With DFT-PBE, we obtain for CaAl2C2 (space group P-3m1) a formation enthalpy of -0.22 eV per atom. With r²SCANh, we obtain for tetragonal Ga$_{2}$ZnGeN$_{4}$ (space group I$\bar{4}$) a volume of 11.2 Å^3/atom. Calculations on KCrVO6 (space group P-1) with r²SCAN+rVV10 yield a shear elastic modulus of 17 GPa and a Young modulus of 44 GPa. Calculations on rhombohedral MoMnN$_{2}$ (space group R3m) with DFT-r2SCAN yield a formation enthalpy of -0.64 eV per atom. With r²SCAN+rVV10, we obtain for rhombohedral vanadium dibromide (VBr$_{2}$) (space group R$\bar{3}$m) a density of 4.63 g/cc, a ΔE vs. competing phases of -181 meV atom⁻¹ and a cohesive energy per atom of 3.91 eV per atom. As measured, VBr2 (P-3m1) has a cohesive energy of 3.81 eV per atom (heats of formation). As measured, VBr2 (hexagonal, P-3m1) has a density of 4.58 g/cm³. With r²SCAN+rVV10, we obtain for monoclinic Li$_{2}$Na$_{2}$TeO$_{5}$ (space group C2/m) a density of 4.01 g/cc, a ΔE vs. competing phases of 45 meV atom⁻¹ and a cohesive energy per atom of 4.03 eV per atom. Calculations on trigonal anhydrous magnesium perchlorate (Mg(ClO$_{4}$)$_{2}$) (space group P$\bar{3}$) with DFT-r2SCAN yield a total magnetic moment per atom of 0.00 μ_B/atom. With DFT-PBE, we obtain for cubic Ru$_{3}$HfB (space group Pm$\bar{3}$m) a formation enthalpy of -0.47 eV per atom. Calculations on orthorhombic PdMnAs (space group Pnma) with DFT-r2SCAN yield a maximum on-site magnetic moment of 4.08 μB, a μ$_{0M}$ of 0.97 T, an unsigned degree of spin polarisation at E$_{F}$ of 89 % and an energetic preference for ferromagnetism over the lowest-lying alternative ordering of 35 meV per magnetic atom. With r²SCAN+U fit to orders, Monte Carlo, we obtain for inverse spinel NiFe2O4 (space group Imma) (transition: Curie) a Curie temperature T$_{C}$ by total-energy mapping of 715 K. In experiments on NiFe2O4 (trevorite, Fd-3m), the Curie temperature is 585 °C, or 858 K. Calculations on orthorhombic Mn$_{12}$F$_{23}$ (space group Imm2) with r²SCAN+U+rVV10 yield a volume of 13.2 Å^3/atom. Calculations on orthorhombic manganese(III) oxide hydroxide (MnO(OH)) (space group Cmc2$_{1}$) with r²SCAN+U yield a density of 3.92 g/cc and a ΔE vs. competing phases of 32 meV atom⁻¹. Experimentally, MnO(OH) (phase not stated) has a density of 4.3 g/cm³. With DFT-r2SCAN, we obtain for triclinic W$_{9}$O$_{25}$Cl$_{4}$ (space group P$\bar{1}$) a volume of 22.0 Å^3/atom. With DFT-HSE06, we obtain for orthorhombic Au$_{3}$K$_{2}$CsS$_{3}$ (space group Cmcm) a calculated band gap of 2.90 eV. With r²SCAN+U, we obtain for CaFe2O4 (space group C2/c) a total magnetic moment per atom of 0.00 μ_B/atom. Calculations on Rb2NpO4 (space group I4/mmm) with DFT-PBE yield a density of 5.82 g/cc, a ΔE vs. competing phases of -108 meV atom⁻¹ and a cohesive energy per atom of 5.20 eV per atom. Calculations on MoCl3 (space group Fddd) with r²SCAN+U+rVV10 yield a volume of 24.3 Å^3/atom. Experiment gives MoCl3 (C2/c) a volume of 22.32 Å³/atom (diffraction). Calculations on rhombohedral HgAu$_{3}$ (space group R$\bar{3}$m) with DFT-r2SCAN yield a formation enthalpy of 0.06 eV per atom. As measured, HgAu3 (phase not stated) has a formation enthalpy of -2.5 kJ/mol. With DFT-r2SCAN, we obtain for tetragonal Ru$_{2}$PaSi$_{2}$ (space group I4/mmm) a density of 9.90 g/cc, a ΔE vs. competing phases of -60 meV atom⁻¹, a cohesive energy per atom of 6.55 eV per atom and a DOS(E$_{F}$) of 0.61 per eV per atom. With r²SCAN+rVV10, we obtain for rhombohedral Fe$_{2}$BiAcO$_{6}$ (space group R3) a total magnetic moment per atom of 0.00 μ_B/atom. With DFT-r2SCAN, we obtain for cubic RhSm (space group Pm$\bar{3}$m) a formation enthalpy of -0.77 eV per atom. Calculations on tetragonal NiW$_{4}$P (space group P4/mcc) with DFT-r2SCAN yield a formation enthalpy of -0.06 eV per atom. With DFT-r2SCAN, we obtain for hexagonal Ta$_{2}$HfUC$_{4}$ (space group P6$_{3}$/mmc) a volume of 12.3 Å^3/atom. With DFT-PBE, we obtain for orthorhombic bismuth(III) iodide (BiI$_{3}$) (space group Pnma) a volume of 55.5 Å^3/atom. Measurements on BiI3 (R-3) find a volume of 42.23 Å³/atom (diffraction).